Calculated properties

r2SCAN+rVV10 gives ThCs₂Cl₆ (P3̄m1) a mean atomic volume of 32.7 A^3/atom. In the lab, it shows a volume of 33.68 Å³/atom (diffraction).
r2SCAN+rVV10 predicts that Pb₂Pd (I4/mcm) has a mean atomic volume of 23.1 A^3/atom. Experimentally, it has a volume of 22.95 Å³/atom (diffraction).
r2SCAN predicts that CuS₂ (P4₂/mnm) has a mean atomic volume of 22.4 A^3/atom. In experiments on CuS2 (P21), the volume is 15.50 Å³/atom (293 K, diffraction).
PBE gives Ni₄TaP₂ (P4₂/mnm) a mean atomic volume of 11.8 A^3/atom.
r2SCAN gives Cr₂CaAs₂ (I4/mmm) a mean atomic volume of 19.4 A^3/atom.
r2SCAN+rVV10 predicts that KLaSe2 (R-3m) has a mean atomic volume of 31.8 A^3/atom.
r2SCAN gives Rb2CoFeS4 (C2) a mean atomic volume of 26.8 A^3/atom.
r2SCAN+rVV10 gives Hf₃Tl₂Se₄Br₆ (R3̄) a mean atomic volume of 29.3 A^3/atom.
PBE predicts that Ir₄RhOs₄ (I4/mmm) has a mean atomic volume of 14.4 A^3/atom.
r2SCAN gives ordered Mg₀.₇₅Zn₀.₂₅O (Pm3̄m) a mean atomic volume of 9.4 A^3/atom.
r2SCAN+rVV10 gives MnSe (P3̄m1) a mean atomic volume of 23.2 A^3/atom. Experiment gives MnSe (P63mc) a volume of 24.70 Å³/atom (diffraction).
r2SCAN+rVV10 gives RhK₂O₂ (Immm) a mean atomic volume of 16.0 A^3/atom.
r2SCAN predicts that Ag₅Ba (P6/mmm) has a mean atomic volume of 22.7 A^3/atom. Experimentally, it has a volume of 21.94 Å³/atom (diffraction).
r2SCAN predicts that FeRhO3 (R3c) has a mean atomic volume of 10.3 A^3/atom.
HSE06+D3 gives SnNaF₃ (R3c) a mean atomic volume of 16.5 A^3/atom.
r2SCAN predicts that RbTlBr3 (C2/m) has a mean atomic volume of 34.6 A^3/atom.
r2SCAN+U gives FeBaO₃ (Cm) a mean atomic volume of 13.4 A^3/atom. As measured, FeBaO3 (R3m) has a volume of 13.08 Å³/atom (293 K, diffraction).
r2SCANh predicts that SnSiO₇Se (P1) has a mean atomic volume of 12.9 A^3/atom.
r2SCAN gives Ba3BiMn3N3 (Fmmm) a mean atomic volume of 21.2 A^3/atom.
r2SCAN predicts that K2SnBr6 (P21/c) has a mean atomic volume of 33.7 A^3/atom.
r2SCAN predicts that NiMgSi₂ (Cmcm) has a mean atomic volume of 13.8 A^3/atom.
r2SCAN predicts that SnIrNbLi (F4̄3m) has a mean atomic volume of 16.1 A^3/atom.
r2SCAN gives KZn4As3 (P4/mmm) a mean atomic volume of 21.8 A^3/atom.
r2SCAN+D4 gives P₄O₉ (R3m) a mean atomic volume of 24.2 A^3/atom.
r2SCAN+rVV10 gives HfTa5C3O (R-3m) a mean atomic volume of 13.5 A^3/atom.
r2SCAN+rVV10 predicts that AuCuK₂Cl₆ (P2₁/c) has a mean atomic volume of 24.7 A^3/atom.
HSE06 predicts that Ag₃TlSe₂ (P3̄m1) has a mean atomic volume of 30.5 A^3/atom.
r2SCAN predicts that Li5Cr2H13 (P1) has a mean atomic volume of 8.0 A^3/atom.
r2SCAN gives NiRa₂N₂ (I4/mmm) a mean atomic volume of 23.2 A^3/atom.
r2SCAN+rVV10 predicts that Mn₃Cl₈ (R3̄m) has a mean atomic volume of 23.5 A^3/atom.
r2SCAN+rVV10 predicts that AlAgSi₂As₄ (I4̄) has a mean atomic volume of 22.1 A^3/atom.
r2SCAN gives GdIr3 (R-3m) a mean atomic volume of 17.7 A^3/atom.